Computed values

At the PBEsol level, trigonal potassium hexafluorogermanate ((0001) in-plane biaxial strain of +2.4%) (remark: without LO-TO splitting) shows a highest zone-center phonon frequency of 575 cm⁻¹. Experimentally, unstrained K2GeF6 (P-3m1) has a highest zone-centre phonon of 630 cm⁻¹ (powder, Raman).
At the SevenNet-l3i5 (machine-learned potential) level, Sr3HfFe2O9 (space group P4/mmm) (remark: without LO-TO splitting) shows a highest zone-center phonon frequency of 645 cm⁻¹.
At the PET-OMat-S (machine-learned potential) level, Nb$_3$GeN (space group No. 63) (remark: without LO-TO splitting) shows a highest zone-center phonon frequency of 596 cm⁻¹.
At the PET-OMat-S (machine-learned potential) level, Mn$_4$Co$_2$PbSi (space group No. 115) (remark: doubtful: it relaxed to a cell whose proportions differ from the given one's by over 8%; without LO-TO splitting) shows a highest zone-center phonon frequency of 328 cm⁻¹.
According to MACE-MPA-0 (machine-learned potential), La$_3$SnO$_2$ (space group No. 139) (remark: without LO-TO splitting) has a highest zone-center phonon frequency of 283 cm⁻¹.
According to r2SCAN, cubic titanium hydride (remark: doubtful: the cells may differ in a second way, such as a distortion that only some of them made, so their differences needn't come from the stated change; without LO-TO splitting) has a highest zone-center phonon frequency of 1323 cm⁻¹.
According to r2SCAN, double perovskite barium manganese tungstate (remark: not the ground state; without LO-TO splitting) has a highest zone-center phonon frequency of 806 cm⁻¹. In the lab, it shows a highest zone-centre phonon of 810 cm⁻¹ (powder, Raman).
According to SevenNet-0 (machine-learned potential), MgTa2S4 (space group Imm2) (remark: without LO-TO splitting) has a highest zone-center phonon frequency of 385 cm⁻¹.
According to rVV10, C7H3IN4 (space group P21) (at 3 GPa) (remark: without LO-TO splitting) has a highest zone-center phonon frequency of 3159 cm⁻¹.
According to MACE-MPA-0 (machine-learned potential), Ti$_3$W$_3$C$_4$ (space group No. 156) (remark: without LO-TO splitting) has a highest zone-center phonon frequency of 634 cm⁻¹.
At the PET-MAD-S 1.6 (machine-learned potential) level, LiAg$_2$BiCl$_6$ (space group No. 146) (remark: without LO-TO splitting) shows a highest zone-center phonon frequency of 254 cm⁻¹.
According to PET-OMat-S (machine-learned potential), FePdSe$_4$ (space group No. 14) (remark: without LO-TO splitting) has a highest zone-center phonon frequency of 238 cm⁻¹.
According to PBEsol, a sheet of arsenic selenide (As$_2$Se$_3$) (under an in-plane biaxial strain of +1.2%) (remark: without LO-TO splitting) has a highest zone-center phonon frequency of 256 cm⁻¹.
According to PBEsol, CrTi$_3$C$_2$N$_2$ (space group No. 156) (remark: without LO-TO splitting) has a highest zone-center phonon frequency of 716 cm⁻¹.
According to PET-OMat-S (machine-learned potential), CuPAsN (space group No. 24) (remark: without LO-TO splitting) has a highest zone-center phonon frequency of 878 cm⁻¹.
At the PET-MAD-S 1.6 (machine-learned potential) level, Ti$_4$GeC$_2$Se (space group No. 187) (remark: without LO-TO splitting) shows a highest zone-center phonon frequency of 575 cm⁻¹.
According to PET-MAD-S 1.6 (machine-learned potential), LiAgSr$_2$Te$_2$F$_2$ (space group No. 115) (remark: without LO-TO splitting) has a highest zone-center phonon frequency of 322 cm⁻¹.
At the PET-OMat-S (machine-learned potential) level, CdZnTiSe4 (space group I-4) (remark: without LO-TO splitting) shows a highest zone-center phonon frequency of 320 cm⁻¹.
According to PET-MAD-S 1.6 (machine-learned potential), Au$_2$CuIn (space group No. 225) (remark: without LO-TO splitting) has a highest zone-center phonon frequency of 136 cm⁻¹.
According to PET-OMat-S+D3(BJ) (machine-learned potential), MgCd$_2$Hg$_2$S$_5$ (space group No. 160) (remark: without LO-TO splitting) has a highest zone-center phonon frequency of 359 cm⁻¹.
At the LDA level, CsCaP (space group No. 129) (remark: without LO-TO splitting) shows a highest zone-center phonon frequency of 257 cm⁻¹.
At the PET-OMat-S (machine-learned potential) level, Sc$_2$CrIr$_9$ (space group No. 123) (remark: without LO-TO splitting) shows a highest zone-center phonon frequency of 260 cm⁻¹.
According to rigid-ion Morse (force field), Mg$_3$ZnGe$_8$O$_{20}$ (space group No. 6) (remark: without LO-TO splitting) has a highest zone-center phonon frequency of 961 cm⁻¹.
According to WC, Li$_2$HCl (space group No. 166) ((0001) in-plane biaxial strain of +3%) (remark: without LO-TO splitting) has a highest zone-center phonon frequency of 727 cm⁻¹.
At the r2SCAN level, AlB2-type chromium diboride ((0001) in-plane biaxial strain of +3%) (remark: doubtful; without LO-TO splitting) shows a highest zone-center phonon frequency of 776 cm⁻¹.
According to PBEsol, Hf$_2$NbGe$_2$ (space group No. 127) (remark: without LO-TO splitting) has a highest zone-center phonon frequency of 277 cm⁻¹.
At the AM05 level, Au$_2$Ga (space group No. 225) (remark: without LO-TO splitting) shows a highest zone-center phonon frequency of 177 cm⁻¹.
At the MACE-MPA-0 (machine-learned potential) level, LaScOSe2 (space group P4/nmm) (remark: without LO-TO splitting) shows a highest zone-center phonon frequency of 512 cm⁻¹.
At the MACE-MPA-0 (machine-learned potential) level, Sr$_3$Sb$_2$O$_8$ (space group No. 166) (remark: without LO-TO splitting) shows a highest zone-center phonon frequency of 794 cm⁻¹.
At the PET-OMat-S (machine-learned potential) level, Rh3PtAl4 (space group R-3m) (remark: without LO-TO splitting) shows a highest zone-center phonon frequency of 310 cm⁻¹.
According to MACE-MPA-0 (machine-learned potential), Pt$_6$Mn$_5$Ru (space group No. 12) (remark: not the ground state; without LO-TO splitting) has a highest zone-center phonon frequency of 220 cm⁻¹.
At the PET-OMAD-S (machine-learned potential) level, BeHgSiSe$_4$ (space group No. 82) (remark: without LO-TO splitting) shows a highest zone-center phonon frequency of 485 cm⁻¹.